ordered In$_{0.75}$Ga$_{0.25}$Se$_{0.75}$S$_{0.25}$ (Pmc2$_{1}$), nanosheet, 2 layers; vdW-DF2; electron affinity 4.86 eV
In2Al3P4Sb (R3m), (11-20) surface, 4.1 Å film; DFT (r2SCAN); electron affinity 3.57 eV
PuO (R$\bar{3}$m), neutral oxygen-site vacancy, 28-atom cell, Pu-rich; DFT (r2SCAN); E$_{f}$ 0.47 eV
HgBa$_{2}$O$_{2}$Br$_{2}$ (C2/m); DFT-PBEsol (remark: without LO-TO splitting); highest optical phonon frequency at Γ 580 1/cm
Ni$_{2}$CoMn(100) (I4/mmm), 3.5 Å film; N12; DOS within ~0.2 eV of E$_{F}$ 1.244 states/eV per atom; spin polarization P close to the Fermi level -66.91 %; highest spin moment of any atom 3.736 μB
In2GaBP4 (Pm), neutral Ga-on-In antisite (site 1 of 2), 32-atom cell; hybrid DFT (HSE06); theoretical width of the largest electronic gap close to E$_{F}$ 0.965 eV; theoretical energy separation between the highest filled and lowest empty states 0.965 eV
TaMnCo2 (Fm-3m), (110) surface, 8.3 Å film; r²SCAN+rVV10; DOS within ~0.2 eV of E$_{F}$ 0.643 states/eV per atom; spin polarization P close to the Fermi level -13.46 %; highest spin moment of any atom 3.875 μB
Ga2Al5P4As3 (R3m), N substituting for P (site 3 of 4), 1 in 16; r²SCAN+rVV10; ΔE$_{sub}$ 0.24 eV
ordered In$_{0.1}$Al$_{0.9}$Sb (P1), substitutional tin on the aluminum site (site 9 of 9), 1 in 18; rev-vdW-DF2; ΔE$_{sub}$ 1.15 eV
Pt4Sn (C2/c); DFT (LDA); DOS within ~0.4 eV of E$_{F}$ 0.601 states/eV per atom
Sn$_{5}$Co$_{2}$LuLa$_{3}$ (Cm); PET-OMat-S (machine-learned potential); enthalpy of formation -0.59 eV atom⁻¹
Mo2S2SeTe (C2/m), sheet, 1 layer; r²SCAN+D3(BJ); cleaving energy 0.43 J/m2
Ti3MnO8 (Cm); DFT (r2SCAN); cell volume per atom 11.6 Å^3/atom
AlVO$_{3}$(100) (P2$_{1}$/m), 19.6 Å film; HISS (remark: not the ground state); theoretical band gap E$_{g}$ 3.77 eV
Ni$_{5}$Sc (Cmmm); DFT-PBEsol; cell volume per atom 12.3 Å^3/atom; vs lab value: Ni5Sc (P6/mmm): volume 12.34 Å³/atom (diffraction)
Al$_{5}$NiLa$_{3}$ (P31m), neutral aluminum-site vacancy (6-fold site), 27-atom cell; DFT (r2SCAN); mean radial displacement of the defect's first coordination shell (positive outward) 0.172 Å; maximum atomic displacement in the host lattice 0.325 Å
Sc$_{2}$CaO$_{4}$ (I4$_{1}$/amd); DFT (LDA); theoretical width of the largest electronic gap close to E$_{F}$ 3.641 eV; theoretical energy separation between the highest filled and lowest empty states 3.641 eV
ordered Zr$_{0.5}$Ti$_{1.5}$TaGe$_{2}$ (Amm2); DFT (r2SCAN); DOS within ~0.4 eV of E$_{F}$ 0.464 states/eV per atom; arithmetic mean of the Voigt and Reuss shear moduli 95.25 GPa; E$_{VRH}$ 238.4 GPa; mixing enthalpy with respect to P4/mbm Ti$_{2}$TaGe$_{2}$ and P4/mbm Zr$_{2}$TaGe$_{2}$ 19.48 meV per atom; ν$_{H}$ 0.251; polycrystalline longitudinal sound velocity 5.694 km s⁻¹
O′3-type Na$_{3}$SbCo$_{2}$O$_{6}$(010), 4.5 Å film; r²SCAN+rVV10 (remark: doubtful: it includes the strain energy of another functional's geometry); surface energy per unit area 1.06 J/m2
NiPt$_{3}$Co$_{2}$ (P4/mmm), substitutional iron on the cobalt site (site 1 of 3), 12.5% Fe; PBEsol+DMFT; largest long-lived d-shell local moment in the paramagnetic state 2.783 μB; largest unscreened (instantaneous) d-shell local moment 2.970 μB
Mn2Au3Al (P4mm), neutral Au vacancy (next to 5 Au and 5 Mn), 24-atom cell; DFT-PBEsol; DOS within ~0.4 eV of E$_{F}$ 0.561 states/eV per atom; spin polarization P close to the Fermi level -40.75 %; cell spin magnetic moment 32.15 μB; highest spin moment of any atom 4.006 μB
Cd$_{7}$Se$_{6}$Te (I$\bar{4}$m2), substitutional phosphorus on the selenium site (site 2 of 3), 1 in 12; DFT (r2SCAN); lattice parameter a 4.342 Å; lattice parameter c 43.71 Å; mean dopant-site bond length (CN = 4) 2.526 Å; relative change in volume per atom -0.895 %
Cu$_{2}$BeI$_{4}$(101) (I$\bar{4}$2m), 21.0 Å film; WC; ionization potential (IP) 5.29 eV
Al$_{5}$Ni$_{2}$Rh$_{2}$Ir(11$\bar{2}$0) (R3m), 6.2 Å film; HSE12s; work function 4.92 eV